Calculations on the (0001) facet of hexagonal NbSi₂ (slab: large) with BEEF-vdW, on RPBE's structures yield a H adsorption energy (BEEF-vdW) of -0.24 eV.

Calculations on trigonal Ge₁₃Si₄ [P3m1, no. 156] (non-spin-polarized) with DFT (r2SCAN) yield a mean atomic volume of 22 Å³ per atom.

With hybrid DFT (HSE06), we obtain for hexagonal ordered Ba₀.₅Sr₁.₅MnTiO₆ [P6₃/mmc, no. 194] a calculated minimum direct energy gap of 3.55 eV.

With r2SCAN+rVV10, we obtain for the (101̄) facet of monoclinic Zn₃SnPN₅ [P2₁, no. 4] a surface formation energy of 1.9 J m⁻².

Calculations on cubic MoMnCo₂ [Fm3̄m, no. 225] with DFT (r2SCAN) yield a calculated bandgap energy of 0.0 eV.

Calculations on triclinic Sr₁₆LaZr₇O₃₂ [P1̄, no. 2] with r2SCAN0 yield a mean atomic volume of 16 Å³ per atom.

With DFT (r2SCAN), we obtain for the (011) facet of orthorhombic RhGe [Pnma, no. 62] a r2SCAN energy change on adsorption of H₂O without dissociation of -0.37 eV.

With r2SCAN+rVV10, we obtain for orthorhombic PbLa₂Sb₂Te₃ [Cmcm, no. 63] a magnetic moment per atom of 0.0 μ_B/atom.

With r2SCAN+rVV10, we obtain for rhombohedral ZnSbO₃Cl [R3̄, no. 148] a magnetic moment per atom of 0.0 μ_B/atom.

With hybrid DFT (HSE06), we obtain for LiAg16Hg6RuSi8O32 [P1] a calculated minimum direct energy gap of 1.60 eV.

Calculations on tetragonal KGd₃MgHfO₈ [P4̄2₁m, no. 113] with hybrid DFT (HSE06) yield a calculated bandgap energy of 5.1 eV.

Calculations on rhombohedral ThB₂C [R3̄m, no. 166] with DFT (r2SCAN) yield a magnetic moment per atom of 0.0 μ_B/atom.

With DFT (r2SCAN), we obtain for the (20-1) surface of GaAl3O6 [Pc] a surface formation energy of 1.7 J m⁻².

With DFT (r2SCAN), we obtain for cubic Zr₃SnC [Pm3̄m, no. 221] a magnetic moment per atom of 0.0 μ_B/atom.

With DFT (r2SCAN), we obtain for the (010) facet of orthorhombic YHf₂Re₆ [Cmcm, no. 63] a work function Φ of 3.7 eV.

Calculations on monoclinic BaLaY₄O₈ [P2₁/m, no. 11] with DFT (r2SCAN) yield an E_f of -3.6 eV/atom.

Calculations on rhombohedral Ba₅Ag₂(TeO₆)(PO₄)₂ [R3̄m, no. 166] with the study of doping limits (r2SCAN, against HSE06's band edges) yield an n-type doping limit below the conduction band minimum of 2.37 eV.

Calculations on the (111) facet of spinel CuRh₂S₄ with DFT (r2SCAN) yield a work function Φ of 5.0 eV.

With DFT (r2SCAN), we obtain for the (010) facet of monoclinic GeSiB₅ [Cm, no. 8] a surface formation energy of 2.4 J m⁻².

With PET-MAD, on structures that it relaxed and DFT didn't, we obtain for the (100) facet of monoclinic NaMo₂O₅ [C2/m, no. 12] (remark: on (100), next to Mo, Na and O) an E_ads(dissociated H₂, adjacent fragments, MLIP//MLIP) of 0.54 eV.

With DFT (r2SCAN), we obtain for the (111) facet of cubic Tm [Fm3̄m, no. 225] a work function Φ of 3.4 eV. In experiments on Tm (P63/mmc), the work function is 3.1 eV (polycrystal, experimental value quoted from Rare Earth Metals and Alloys).

With DFT (r2SCAN), we obtain for triclinic OsSi₂P₄ [P1, no. 1] an E_f of -0.4 eV/atom.

With hybrid DFT (HSE06), we obtain for orthorhombic BaLaAlO₄ [Pnma, no. 62] a calculated bandgap energy of 4.3 eV.

With r2SCAN+rVV10, we obtain for monoclinic Sr₄Au₇ [P2/m, no. 10] a bulk modulus of 50 GPa.